Simulation summary

Calculations on tetragonal Hf2Si2W in P4/mbm with r²SCAN yield a formation energy of -0.74 eV/atom.
With r²SCAN, we obtain for a V_{O} (q = 0) center in monoclinic Al2Cr3O12 in P21/c (at the O-rich extreme) a formation energy of 2.76 eV.
With HSE, we obtain for SnGe9 in P21 a calculated band gap of 0.32 eV. In the lab, Ge0.9Sn0.1 (alloy, Fd-3m) shows a smallest direct gap of 0.53 eV (film, 59 nm, 82 K, photovoltage spectroscopy).
Calculations on a (102) slab of tetragonal As4Ga2SiZn in I-42m with r²SCAN yield an ionization energy of 5.22 eV.
With r²SCAN, we obtain for the (111) surface of MgW2N4 in Pnnm a surface energy of 1.10 J/m2.
With r²SCAN, we obtain for tetragonal CaNZn in P4/nmm a volume of 15.6 Å³/atom.
Calculations on rhombohedral Ga18TaTi6Zn3 in R-3 with RPBE yield an adsorption energy of H by RPBE of -0.21 eV.
With r2SCAN+U, scaled to measurement, we obtain for hexagonal AlCdF6Na in P6322 an energy of Mn²⁺'s emission from r2SCAN+U of 2.51 eV.
Calculations on Mg2Nb2O7 in C2/m with HSE yield a net magnetic moment of 0.00 μB/atom.
Calculations on tetragonal CsCuS3Sn in P-4m2 with r2SCAN+rVV10 yield a density of 4.44 g/cm³, an energy above competing phases of 24 meV/atom and a cohesive energy of 3.70 eV/atom.
With r²SCAN, we obtain for tetragonal Ba3O4 in P4/nmm a formation energy of -2.46 eV/atom.
Calculations on trigonal Mg2Sn5Te8 in P-3m1 with GGA-PBEsol yield a formation energy of -0.34 eV/atom.
With RPBE, we obtain for monoclinic B3Pd16 in C2/c (remark: −1.33 eV and −1.49 eV on other faces) an adsorption energy of CO by RPBE of -1.65 eV.
Calculations on the (101) surface of SrZn11 in I41/amd with r²SCAN yield a surface energy of 1.13 J/m2.
With HSE, we obtain for monoclinic HgInK3S3Te in P21/c a calculated band gap of 2.33 eV.
With GGA-PBEsol, we obtain for TaV2C2As2 in P-3m1 a formation energy of -0.44 eV/atom.
Calculations on S on Cl's site in HfW3Cl10 in C2/m with the study of a defect (r2SCAN+rVV10, along one configuration coordinate) yield a room-temperature width of the acceptor's emission band of 0.39 eV and a defect's Huang-Rhys factor of 15.9.
Calculations on tetragonal CaGa4MgTe8 in P-4 with HSE yield a calculated band gap of 2.31 eV.
Calculations on monoclinic Al4B6O15 in P21 with HSE yield a calculated least direct gap of 6.91 eV.
Calculations on tetragonal Bi2HgTa4 in I4/mmm with r²SCAN yield a bulk modulus of 52 GPa.
With r²SCAN, we obtain for a neutral O vacancy in Sr2ScRhO6 in P21/c a change of the net moment by a vacancy of -2 μB.
With r²SCAN, we obtain for a (331) slab of cubic Cs2N4TaV in F-43m (remark: may be polar) a surface energy of 1.33 J/m2.
With HSE, we obtain for triclinic Bi4HfO24PbSr10 in P-1 a calculated band gap of 2.34 eV.
With r²SCAN, we obtain for Sr5Ge3 in I4/mcm a volume of 32.9 Å³/atom. As measured, it has a volume of 32.61 Å³/atom (298 K, diffraction).